Calculated properties

Task: estimate the r2SCAN meta-GGA result for monoclinic CaMgAsO₄F (space group C2/c) (at 12 GPa) (remark: without LO-TO splitting).
Answer: maximum zone-center phonon frequency (no LO-TO splitting) 921 cm^-1

Task: estimate the HSE06 hybrid DFT result for rhombohedral Li₅Br₄F (space group R3̄m) (remark: without LO-TO splitting).
Answer: maximum zone-center phonon frequency (no LO-TO splitting) 404 cm^-1

Q: What does SevenNet-0 (machine-learned potential) give for fluorite-type PtGa2 (space group Fm-3m) (+2% uniaxial strain along [001], other dimensions held) (remark: without LO-TO splitting)?
A: The maximum zone-center phonon frequency (no LO-TO splitting) is 133 cm^-1.

Task: estimate the DFT (PBEsol) result for tetragonal Ba₃InO₄F (space group I4/mcm) (remark: without LO-TO splitting).
Answer: maximum zone-center phonon frequency (no LO-TO splitting) 591 cm^-1

Task: estimate the PET-OMAD-S+D3(BJ) (machine-learned potential) result for PdSe2Br2Cl4 (space group P-1) (at 2 GPa) (remark: without LO-TO splitting).
Answer: maximum zone-center phonon frequency (no LO-TO splitting) 387 cm^-1

Q: What does PET-OMat-S+D3(BJ) (machine-learned potential) give for trigonal TiSnS₄ (space group P3m1) (-2% biaxial strain in the (0001) plane) (remark: without LO-TO splitting)?
A: The maximum zone-center phonon frequency (no LO-TO splitting) is 388 cm^-1.

Task: estimate the HSE12s result for Ag7Sn (space group Fm-3m) (+1.5% biaxial strain in the (111) plane) (remark: without LO-TO splitting).
Answer: maximum zone-center phonon frequency (no LO-TO splitting) 155 cm^-1

Q: What does GAM give for tetragonal ordered Rb₀.₅K₁.₅S (space group P4̄m2) (on the lattice of CsK3S2) (remark: without LO-TO splitting)?
A: The maximum zone-center phonon frequency (no LO-TO splitting) is 167 cm^-1.

Task: estimate the PET-OMat-S (machine-learned potential) result for orthorhombic Ti₆Nb₂VZn₃ (space group Cmmm) (remark: without LO-TO splitting).
Answer: maximum zone-center phonon frequency (no LO-TO splitting) 246 cm^-1

Q: What does rVV10 give for monoclinic zirconium triselenide (space group P2₁/m) (+1.5% biaxial strain in the (001) plane) (remark: without LO-TO splitting)?
A: The maximum zone-center phonon frequency (no LO-TO splitting) is 275 cm^-1.
In experiments on unstrained ZrSe3 (P21/m), the highest zone-centre phonon is 302 cm⁻¹ (298 K, Ag mode, Raman).

Q: What does DFT (PBEsol) give for orthorhombic hafnium oxide (space group Pnma) (remark: without LO-TO splitting)?
A: The maximum zone-center phonon frequency (no LO-TO splitting) is 673 cm^-1.
Experimentally, HfO2 (P21/c) has a highest zone-centre phonon of 773 cm⁻¹ (Raman scattering).

Task: estimate the DFT (PBEsol) result for BaSr2CaTe4 (space group P2/m) (remark: without LO-TO splitting).
Answer: maximum zone-center phonon frequency (no LO-TO splitting) 167 cm^-1

Task: estimate the PET-OMAD-S (machine-learned potential) result for cubic Ti₄N (space group Pm3̄m) (remark: without LO-TO splitting).
Answer: maximum zone-center phonon frequency (no LO-TO splitting) 617 cm^-1

Task: estimate the r2SCAN meta-GGA result for orthorhombic SnZn₄Te₅ (space group Imm2) (remark: without LO-TO splitting).
Answer: maximum zone-center phonon frequency (no LO-TO splitting) 187 cm^-1

Q: What does PET-OMat-S+D3(BJ) (machine-learned potential) give for InAu2AsSe4 (space group P1) (remark: without LO-TO splitting)?
A: The maximum zone-center phonon frequency (no LO-TO splitting) is 233 cm^-1.

Q: What does MACE-MPA-0 (machine-learned potential) give for CsTlTeSe4 (space group Cm) (remark: without LO-TO splitting)?
A: The maximum zone-center phonon frequency (no LO-TO splitting) is 218 cm^-1.